compound & space group & case & method & remark & result & experiment \\
\hline
BaSn$_4$AsTe$_4$ & No. 166 & - & DFT (r2SCAN) & - & magnetization M 0.00 Bohr magnetons per atom & - \\
AgIn$_5$S$_8$ & No. 216 & - & mBJ & - & theoretical difference between the lowest direct gap and the fundamental band gap in mBJ 0.01 eV & - \\
Pt$_2$InSe$_3$ & No. 166 & - & DFT (r2SCAN) & - & density ρ 8.57 g/cm3; formation energy with respect to competing phases 45 meV/atom; energy of cohesion 4.04 eV per atom & - \\
LuMnV₂O₆ & Pmc2₁ & - & DFT (r2SCAN) & - & largest local moment 4.05 Bohr magnetons; μ$_{0M}$ 0.34 T; magnitude of the spin polarisation P at the Fermi energy 100 %; FM stabilisation energy against the most favourable competing order -16 meV per magnetic atom & - \\
Gd$_2$Pt & No. 62 & - & DFT (r2SCAN) & - & largest local moment 7.19 Bohr magnetons; μ$_{0M}$ 2.30 T; magnitude of the spin polarisation P at the Fermi energy 15 %; FM stabilisation energy against the most favourable competing order 5 meV per magnetic atom & - \\
RuRhGaGe$_2$ & No. 54 & - & mBJ & - & theoretical TB-mBJ bandgap 0.10 eV & - \\
Ca$_3$GdSb$_3$ & No. 198 & - & DFT (r2SCAN) & - & largest local moment 7.08 Bohr magnetons; μ$_{0M}$ 0.00 T; FM stabilisation energy against the most favourable competing order -2 meV per magnetic atom & - \\
trigonal Te & No. 152 & - & r²SCAN+rVV10 & - & interchain E$_b$ 174 meV/Å & - \\
Mn$_3$Ni$_2$PdAs$_3$ & No. 38 & - & DFT (r2SCAN) & - & formation enthalpy -0.40 eV per atom & - \\
Ca$_5$SnBr$_6$ & No. 12 & gap: HSE06, wavelength: 589, thickness: 500 & r²SCAN+rVV10 with independent particles and HSE06's gap, where absorption reaches 1 per μm & - & photon energy at α = 1 × 10⁴ cm⁻¹ 1.89 eV & - \\
LiCr$_2$AsO$_6$ & No. 146 & - & r²SCAN+U & - & volume per atom 9.4 A^3/atom & - \\
NiGe$_2$ & No. 225 & - & DFT (r2SCAN) & - & formation enthalpy -0.11 eV per atom & - \\
EuRh2Sb & Cmcm & - & DFT (r2SCAN) & the magnetic order is undecided & largest local moment 6.66 Bohr magnetons; μ$_{0M}$ 0.00 T; magnitude of the spin polarisation P at the Fermi energy 0.0 %; FM stabilisation energy against the most favourable competing order -3 meV per magnetic atom & - \\
calcium hexafluorosilicate (CaSiF₆) & No. 225 & - & G0W0 with the Bethe-Salpeter equation (from r²SCAN) & - & theoretical optical band gap (G0W0-BSE) 10.83 eV; G0W0-BSE energy of the first direct exciton 10.83 eV; theoretical exciton binding energy E$_b$ accounted for in the optical band gap 1.90 eV & - \\
LiCoNbO$_4$ & No. 19 & - & r²SCAN+U & the magnetic order is undecided & largest local moment 2.58 Bohr magnetons; μ$_{0M}$ 0.00 T; FM stabilisation energy against the most favourable competing order -8 meV per magnetic atom & - \\
CaRu$_3$B$_2$ & No. 191 & - & DFT (r2SCAN) & - & volume per atom 13.2 A^3/atom & - \\
MnCoGe & No. 129 & - & DFT (r2SCAN) & - & density ρ 7.53 g/cm3; formation energy with respect to competing phases 45 meV/atom; energy of cohesion 4.14 eV per atom; total DOS at the Fermi energy 0.47 per eV per atom & - \\
NiF$_3$ & No. 149 & - & hybrid DFT (HSE06) & - & volume per atom 10.6 A^3/atom & - \\
LiCr$_2$Te$_4$ & No. 227 & - & DFT-PBE & - & formation enthalpy -0.36 eV per atom & - \\
Rb2KAs7 & R3 & - & HSEsol & - & magnetization M 0.00 Bohr magnetons per atom & - \\
NbNiAl & No. 63 & - & DFT (r2SCAN) & the magnetic order is undecided & magnetization M 0.28 Bohr magnetons per atom & - \\
TaSbO$_3$ & No. 216 & - & r²SCAN+D4 & - & magnetization M 0.00 Bohr magnetons per atom & - \\
AgI8Br & P1 & - & hybrid DFT (HSE06) & - & theoretical smallest direct gap 1.66 eV & - \\
ThUC$_3$ & No. 199 & - & DFT-PBE & - & largest local moment 1.04 Bohr magnetons; μ$_{0M}$ 0.00 T; magnitude of the spin polarisation P at the Fermi energy 0.0 %; FM stabilisation energy against the most favourable competing order -1 meV per magnetic atom & - \\
EuYON & No. 129 & - & DFT (r2SCAN) & - & modulus of rigidity (G) 91 GPa; Young's modulus 221 GPa & - \\
Ni$_2$AlSi & No. 194 & - & the RPA on formation and cohesion (on PBEsol's orbitals) & - & RPA formation energy -0.51 eV per atom & - \\
Ta$_7$Co$_4$B$_7$Te$_2$ & No. 8 & - & r²SCAN+rVV10 & - & volume per atom 13.1 A^3/atom & - \\
Be2BPN4 & I-42m & - & hybrid DFT (HSE06) & - & theoretical energy gap 4.82 eV & - \\
LaMnSi$_2$ & No. 63 & - & DFT-PBEsol & the magnetic order is undecided & largest local moment 1.76 Bohr magnetons; μ$_{0M}$ 0.30 T; magnitude of the spin polarisation P at the Fermi energy 15 %; FM stabilisation energy against the most favourable competing order 2 meV per magnetic atom & ordered moment 2.07 μB (TbFeSi2 type, for Mn, neutron diffraction), saturation moment per atom 0.45 μB (powder, 4.2 K, magnetisation extrapolated to infinite field) \\
PSBr3 & Pnma & - & r²SCAN+D4 & - & density ρ 2.98 g/cm3; formation energy with respect to competing phases -34 meV/atom & PSBr3 (cubic, Pa-3): density 2.85 g/cm³ (290 K, printed as specific gravity) \\
Na$_2$CdGe & No. 194 & - & DFT (r2SCAN) & - & volume per atom 25.5 A^3/atom & - \\
YAgTe$_2$ & No. 156 & - & r²SCAN+rVV10 & - & magnetization M 0.00 Bohr magnetons per atom & - \\